Q: What does diffusion Monte Carlo on cohesion (with LDA's fixed nodes) give for SrBe2N2 in No. 140?
A: The DMC cohesive energy is 4.85 eV atom⁻¹.

Q: What does r2SCAN+U give for SrTi2O5 in No. 63?
A: The formation energy per atom is -3.34 eV atom⁻¹.

Q: What does r²SCAN give for CaGeN(110) in No. 12?
A: The surface formation energy is 0.53 J m-2.

Q: What does r²SCAN give for anti-bixbyite tricalcium dinitride (non-spin-polarized)?
A: The mean atomic volume is 18.5 Å3/atom.

Task: estimate the G0W0 from r2SCAN result for Dion–Jacobson phase CsSr2Nb3O10.
Answer: G0W0-corrected r2SCAN minimum direct band gap 3.87 eV and r2SCAN-based G0W0 direct–fundamental gap difference 0.51 eV

Task: estimate the r²SCAN result for Zr5Ir3 in No. 193.
Answer: modulus of rigidity 51 GPa and modulus of elasticity in tension 138 GPa

Q: What does HSE06 give for LiFeAlH6 in No. 146?
A: The calculated lowest direct bandgap is 3.24 eV.

Q: What does r²SCAN give for Hf2GaN in No. 194?
A: The bulk modulus K is 172 GPa.

Q: What does r2SCAN+U give for CuNb2O6 in Pbcn?
A: The mean atomic volume is 11.3 Å3/atom.
In the lab, it shows a volume of 11.26 Å³/atom (diffraction).

Task: estimate the HSE06 result for SrZn2O3 in Immm.
Answer: calculated energy band gap 3.02 eV

Q: What does AFQMC on cohesion (with the RPA's size correction) give for Na2Pb2Ge2O7 in P-3?
A: The auxiliary-field QMC cohesive energy E_coh is 4.54 eV atom⁻¹ and the correlation share of E_coh is 44 %.

Q: What does r²SCAN give for MnIr8 in No. 139?
A: The largest site-resolved magnetic moment is 3.32 μB, the net magnetization is 0.11 T, the modulus of the electron spin polarization P(EF) is 5 % and the E(lowest non-FM order) − E(FM) is 187 meV per magnetic atom.

Task: estimate the r2SCAN+rVV10 result for wurtzite mercury(II) selenide(21-30) in No. 186.
Answer: surface formation energy 0.27 J m-2

Task: estimate the r²SCAN result for LaMg3H8 in No. 221.
Answer: ρ_calc 2.87 g/cc, formation energy with respect to competing phases 121 meV atom⁻¹, crystal binding energy relative to isolated atoms 2.59 eV atom⁻¹ and DOS(EF) 0.09 per eV per atom

Q: What does r²SCAN give for Li2FeTi3O8 in No. 160?
A: The formation energy per atom is -2.82 eV atom⁻¹.

Task: estimate the isotropic Eliashberg theory in r2SCAN result for CuAl2-type Zr2Ni.
Answer: Tc obtained from the isotropic Eliashberg equations with the r²SCAN functional 4.4 K
Experimentally, it has a superconducting temperature of 1.52 K.

Task: estimate the r²SCAN result for aluminium antimonate (AlSbO4) in No. 82.
Answer: modulus of rigidity 13 GPa and modulus of elasticity in tension 30 GPa

Task: estimate the r2SCAN+rVV10 result for the (010) surface of dicalcium lead tetraoxide (Ca2PbO4) in No. 55.
Answer: surface formation energy 1.41 J m-2

Task: estimate the r²SCAN result for Mg2HgZnS4 in No. 121.
Answer: bulk modulus K 63 GPa

Task: estimate the r²SCAN result for Co2TiGe in No. 225.
Answer: bulk modulus K 199 GPa

Task: estimate the HSE06 result for MgAl10O16 in R3m.
Answer: calculated energy band gap 6.57 eV

Task: estimate the r²SCAN result for Fe4Ni in No. 87.
Answer: bulk modulus K 185 GPa
As measured, Fe0.8Ni0.2 (alloy, ε (hcp), P63/mmc) has a bulk modulus of 171.8 GPa (high-pressure phase, extrapolated to zero pressure, diamond-anvil XRD).

Task: estimate the r²SCAN result for Ni3Zn4 in No. 176.
Answer: mean atomic volume 11.9 Å3/atom

Task: estimate the r²SCAN result for Ti6CN3 in P21/m.
Answer: formation energy per atom -1.39 eV atom⁻¹